{"formula": "Pu₂O₂S", "sg": "P-3m1, no. 164", "xc": "DFT-LDA", "net magnetic moment [μB per atom]": 2.0}
{"formula": "TiNb₂S₂Se₄", "sg": "P3m1, no. 156", "xc": "r2SCAN+D3(BJ)", "formation energy [eV per atom]": -1.1}
{"formula": "ZrS₃", "sg": "P2₁/m, no. 11", "case": "-1.5% uniaxial strain along [001]", "xc": "HSE06+D3", "computed band gap [eV]": 2.0, "measured": "unstrained ZrS3 (ZrSe3 type, P21/m): optical gap 2.2 eV (optical absorption)"}
{"formula": "ScCu₃P₂", "sg": "P-3m1, no. 164", "case": "on the lattice of YCu3P2", "xc": "HSE06 hybrid DFT", "elastic constant C33 [GPa]": 97.49, "elastic constant C44 [GPa]": 28.53, "Poisson's ratio (Hill average)": 0.347, "longitudinal speed of sound in a polycrystal [km/s]": 4.732, "transverse speed of sound in a polycrystal [km/s]": 2.290, "elastic Debye temperature [K]": 310.1}
{"formula": "Cu₄AgAl₅", "sg": "P4/mmm, no. 123", "case": "-2.4% uniaxial strain along [110]", "xc": "HSE06 hybrid DFT", "remark": "doubtful", "energy relative to the unstrained cell [meV/atom]": 2.311}
{"formula": "RbGeCl₃", "sg": "R-3, no. 148", "xc": "WC", "computed smallest direct gap [eV]": 4.226, "measured": "RbGeCl3 (P21/m): optical gap 3.9 eV (powder, UV-visible absorption edge)"}
{"formula": "Zr₄Ir₃RhPt₄Zn₄", "sg": "P-43m, no. 215", "xc": "MACE-MPA-0 (machine-learned potential)", "elastic constant C11 [GPa]": 119.1, "elastic constant C12 [GPa]": 200.3, "elastic constant C44 [GPa]": 68.91}
{"formula": "CaMgAu₄", "sg": "F-43m, no. 216", "xc": "DFT (PBEsol)", "volume [Å³ per atom]": 20}
{"formula": "Sr₄CuAuAs₂", "sg": "P4/mmm, no. 123", "xc": "MACE-MPA-0 (machine-learned potential)", "lowest optical phonon at the zone centre (negative if imaginary) [cm⁻¹]": 51.68}
{"formula": "PtAu₃Pd₃Al", "sg": "C2/c, no. 15", "xc": "PET-OMat-S (machine-learned potential)", "formation energy [eV per atom]": -0.3}
{"formula": "Mn₃Co₂PtNi₂", "sg": "Fmm2, no. 42", "case": "-2.4% biaxial strain in the (001) plane", "xc": "DFT (PBEsol)", "remark": "doubtful", "net magnetic moment [μB per atom]": 0.0}
{"formula": "SrPb₅Te₆", "sg": "C2/m, no. 12", "xc": "AM05", "remark": "doubtful: it includes the strain energy of another functional's geometry", "formation energy [eV per atom]": -0.6}
{"formula": "YTaO₄", "sg": "Cmc2₁, no. 36", "xc": "DFT (PBEsol)", "hole mass (harmonic mean over directions) [m_e]": 2.094}
{"formula": "CuSnF₆", "sg": "I4/m, no. 87", "xc": "SevenNet-l3i5 (machine-learned potential)", "remark": "without LO-TO splitting", "highest zone-center phonon frequency [cm⁻¹]": 566}
{"formula": "ZrHf₂SiC₄", "sg": "R3m, no. 160", "case": "on the lattice of ZrNb2SiC4", "xc": "r2SCAN meta-GGA", "density of states within about 0.2 eV of the Fermi level [states/eV per atom]": 0.135}
{"formula": "Sr2SiO4", "sg": "I4/mmm", "xc": "TM", "mean electron effective mass [electron masses]": 0.54}